Calculated properties

compound & space group & system & experiment & method & remark & result \\
\hline
Au2PdSn & Fm-3m, no. 225 & - & - & DFT-r2SCAN & - & density 14.28 g/cm³; mean distance to the nearest neighbour 2.859 Å; lattice constant a 6.603 Å; mean distance from the Pd site to its 8 nearest neighbours 2.859 Å \\
Co4BC & I422 & spins ferromagnetic & - & DFT (LDA) & - & density of states within about 0.2 eV of the Fermi level 1.188 states/eV per atom; spin polarisation near the Fermi level -44.15 %; largest spin moment on one atom 0.674 μB \\
Ru3Pt & Pm-3m, no. 221 & - & - & DFT-PBE & - & elastic constant C44 225.9 GPa; Poisson's ratio (Hill average) 0.238; longitudinal speed of sound in a polycrystal 6.108 km/s; transverse speed of sound in a polycrystal 3.584 km/s; elastic Debye temperature 488.9 K \\
BN & Fmm2 & -2% uniaxial strain along [010] & - & GFN1-xTB (tight binding) & - & lowest optical phonon at the zone centre (negative if imaginary) 634.0 cm⁻¹ \\
Ba2LaPO6 & Fm-3m, no. 225 & - & - & DFT-PBEsol & - & lowest optical phonon at the zone centre (negative if imaginary) 116.1 cm⁻¹ \\
MgAl & P2/m, no. 10 & - & - & DFT (LDA) & - & volume 19 Å³/atom \\
HgSiN2 & I-42d, no. 122 & under 2.5 GPa & - & PET-OMat-S (machine-learned potential) & - & volume 12 Å³/atom \\
TiCoGe & P-62m & +1.6% biaxial strain in the (0001) plane, other dimensions held & - & MACE-MPA-0 (machine-learned potential) & - & energy relative to the unstrained cell 7.539 meV/atom; mean in-plane stress, positive in tension 5.210 GPa \\
zinc-blende CdO & - & (110) biaxial strain, ε = +2% & unstrained CdO (rocksalt, Fm-3m): highest zone-centre phonon 262 cm⁻¹ (infrared measurements) & DFT-PBEsol & without LO-TO splitting & highest zone-center phonon frequency 336 cm-1 \\
rhombohedral double perovskite Ba2BiTaO6 & - & (0001) biaxial strain, ε = -0.8% & - & DFT-PBEsol & - & volume 15 Å³/atom \\
wurtzite MgTe & P63mc & at 1 GPa & MgTe (P63mc) at ambient pressure: volume 33.00 Å³/atom (diffraction) & PBE+D3(BJ) & - & volume 32 Å³/atom \\
CaMg & R-3m, no. 166 & ordered variant in R-3m & - & PBE+D3(BJ) & - & density of states within about 0.4 eV of the Fermi level 0.905 states/eV per atom \\
ordered Mg0.5Zn0.5O & R-3m, no. 166 & - & - & rigid-ion Morse (force field) & - & volume 9 Å³/atom \\
HfNiGeSi & Pm, no. 6 & (001) biaxial strain, ε = -2.4% & - & DFT-PBE & - & volume 15 Å³/atom \\
CuInO2 & P4mm, no. 99 & under 8 GPa & - & DFT-PBE & - & lattice constant a 3.926 Å; lattice constant c 2.984 Å; density 7.594 g/cm³; mean distance to the nearest neighbour 2.087 Å; shortest distance from Cu to another atom 1.963 Å \\
Pb3Ti2SnO9 & P4mm & - & - & DFT-PBEsol & - & mean electron effective mass 0.77 m_e \\